PBEsol run on MgZn2Te3 (P3m1) (remark: doubtful) finished: ε∞ (isotropic average) = 7.859, directionally averaged long-wavelength refractive index = 2.803
PBEsol run on wurtzite AlSb, (0001) biaxial strain, ε∥ = +2.4%, ε⊥ = 0 (remark: doubtful) finished: ε∞ (isotropic average) = 12.25, directionally averaged long-wavelength refractive index = 3.500 [observed: unstrained AlSb (F-43m): refractive index = 3.14 (high-frequency optical limit); unstrained AlSb (cubic, F-43m): electronic permittivity = 10.24]
PBEsol run on CdZn2SSe2 (P3m1) (remark: doubtful) finished: ε∞ (isotropic average) = 7.131
PBEsol run on beta-NaS (P6_3/mmc) (remark: doubtful) finished: ε∞ (isotropic average) = 4.322, directionally averaged long-wavelength refractive index = 2.079
r2SCAN+D3(BJ)-ATM run on C (Cmcm) finished: ε∞ (isotropic average) = 5.472, directionally averaged long-wavelength refractive index = 2.339 [observed: C (diamond, Fd-3m): electronic permittivity = 5.9, refractive index = 2.417 (white light)]
PBE+D3 run on CdCl2 (R-3m) finished: ε∞ (isotropic average) = 3.465, directionally averaged long-wavelength refractive index = 1.862, Δn (ne − no) = -0.176 [observed: refractive index = 1.714 (at 589 nm, least principal value)]
PBEsol run on Ba2ZrSnO6 (P4/mmm), +3% biaxial strain in the (100) plane finished: ε∞ (isotropic average) = 4.888
PBEsol run on CaZn2P2 (P-3m1), (11-20) in-plane biaxial strain of +1.5% (remark: doubtful) finished: ε∞ (isotropic average) = 11.39, directionally averaged long-wavelength refractive index = 3.375
PBEsol run on fluorite-type SrCl2, CaF2-type starting structure finished: ε∞ (isotropic average) = 3.017, directionally averaged long-wavelength refractive index = 1.737, Δn (ne − no) = 0.000 [observed: electronic permittivity = 2.86 (single crystal, 300 K, from classical oscillator fit to measured reflectivity, far-infrared reflectivity), refractive index = 1.65 (at 589 nm)]
PBE run on AlN, +2.4% axial strain along [0001] at fixed cross-section finished: ε∞ (isotropic average) = 4.579, directionally averaged long-wavelength refractive index = 2.140, Δn (ne − no) = 0.060 [observed: unstrained AlN (P63mc): electronic permittivity = 4.6, refractive index = 2.1]
PBE run on sphalerite (ZnS), at 4 GPa finished: ε∞ (isotropic average) = 5.893 [observed: ZnS (F-43m) at ambient pressure: electronic permittivity = 5.13]
PBE run on MgCd2Te3 (I-4m2) (remark: doubtful) finished: ε∞ (isotropic average) = 7.585
PBE+D3(BJ) run on wurtzite MgTe (P63mc) finished: ε∞ (isotropic average) = 5.540, directionally averaged long-wavelength refractive index = 2.354, Δn (ne − no) = 0.025
PBEsol run on rock-salt CsCl (Fm-3m), lattice parameters set to CsBr values finished: ε∞ (isotropic average) = 2.328 [observed: unstrained CsCl (Pm-3m): electronic permittivity = 2.67 (low temperature)]
PBEsol run on InAlPAs (R3m) (remark: doubtful) finished: ε∞ (isotropic average) = 10.47, directionally averaged long-wavelength refractive index = 3.235
PBE run on Li3Bi (P63/mmc), -1.6% uniaxial strain along [0001] (remark: doubtful) finished: ε∞ (isotropic average) = 10.14, directionally averaged long-wavelength refractive index = 3.184